First-principles data

formula & symmetry & case & functional & V/N [Å3/atom] & experiment \\
\hline
V₁₁Pt₅ & P4̄m2, tetragonal & spin polarization neglected & r²SCAN & 13.8 & - \\
Ac₂Zn₂O₅ & Pnma, orthorhombic & - & r2SCAN+U & 14.6 & - \\
WTeO₆ & R3̄, rhombohedral & - & r²SCAN & 12.1 & - \\
ordered Ga₀.₈Al₀.₂N & Cmc2₁, orthorhombic & - & r2SCAN+rVV10 & 11.1 & - \\
Y₅Th₃O₁₃ & R3̄, rhombohedral & - & BEEF-vdW & 15.7 & - \\
Li₃Ni₂Ga₃ & R3̄m, rhombohedral & - & r²SCAN & 12.8 & - \\
Ca₄As₂Se & I4̄2d, tetragonal & - & r²SCAN & 25.3 & - \\
UFe₂SiC & Cmcm, orthorhombic & - & r²SCAN & 13.6 & - \\
ScTe & P3̄m1, trigonal & - & r2SCAN+rVV10 & 25.2 & ScTe (P63/mmc): volume = 24.71 Å³/atom (293 K, diffraction) \\
Ba₂CaBeO₄ & P2₁/c, monoclinic & - & r2SCAN+rVV10 & 15.6 & - \\
La₃₁SnO₃₂Se₈S₁₆ & Cmm2, orthorhombic & - & r²SCAN & 20.5 & - \\
Ti5ON3 & R3m & - & r²SCAN & 10.4 & - \\
Ba₃TiO₅ & P4/ncc, tetragonal & - & HSE & 18.1 & - \\
FeTaO₄ & P2/c, monoclinic & - & HSE & 12.3 & - \\
ordered Ba₀.₅Ca₀.₅Si₂O₅ & P4/ncc, tetragonal & - & r²SCAN & 15.2 & - \\
ZnSn₃O₇ & P1̄, triclinic & - & r²SCAN & 11.9 & - \\